Calculated properties

Crystal & Symmetry & Case & measured & Method & Remark & Volume per atom [Å³/atom] \\
\hline
AgCl$_6$InLi$_2$ & #146 & - & - & r2SCAN & - & 22 \\
S$_2$SeZn$_3$ & #31 & - & - & PBEsol & - & 20 \\
CaIr$_4$Y & #216 & - & - & r2SCAN+SOC & - & 18 \\
CoNiTa$_4$ & #97 & +1.5% uniaxial deformation along [001] & - & SevenNet-l3i5 (machine-learned potential) & - & 16 \\
Al$_2$GaIn$_3$Sb$_6$ & #157 & -0.75% isotropic strain within the (0001) plane & - & SevenNet-0 (machine-learned potential) & - & 33 \\
B$_8$BaCaNb$_2$ & #71 & - & - & PBEsol & - & 11 \\
Cu2PS4 & I-42m & -1.2% biaxial strain in the (001) plane & - & SevenNet-l3i5 (machine-learned potential) & - & 20 \\
RuTi$_2$Zn & #123 & - & - & PET-OMat-S (machine-learned potential) & - & 15 \\
As$_4$Cs$_3$H$_4$Rb & #1 & - & - & HSE06 & - & 30 \\
corundum-type indium sesquioxide & - & - & volume = 12.61 Å³/atom (diffraction) & r2SCAN & - & 13 \\
Au$_2$RhY & #123 & - & - & TM & - & 18 \\
PbRh$_4$Si$_3$Y$_4$ & #107 & - & - & r2SCAN+SOC & - & 20 \\
IrNaS$_2$ & #166 & - & - & r2SCAN+SOC & - & 18 \\
CSiSn$_6$ & #156 & - & - & r2SCAN & - & 28 \\
aluminum orthoniobate & #18 & - & - & PET-OMAD-S (machine-learned potential) & - & 10 \\
Al2S2Te & I41md & - & - & r2SCAN & doubtful: two programs disagree under PBEsol & 26 \\
Na$_2$S$_3$SeSnZn & #8 & - & - & PET-OMAD-S (machine-learned potential) & - & 25 \\
CsCaH2F & P4/mmm & - & - & PET-MAD-S 1.6+D3(BJ) (machine-learned potential) & - & 19 \\
AsCd$_2$O$_6$Y & #146 & - & - & MACE-MPA-0 (machine-learned potential) & - & 13 \\
BaPb$_3$Pt & #107 & - & - & LDA & - & 28 \\
Mg$_5$Y & #191 & - & - & r2SCAN+SOC & - & 25 \\
Cu$_2$MgTi & #123 & - & - & LDA & - & 14 \\
BaInN & #129 & - & - & rev-vdW-DF2 & - & 25 \\
As$_2$Ga$_3$InP$_2$ & #38 & - & - & r2SCAN & - & 23 \\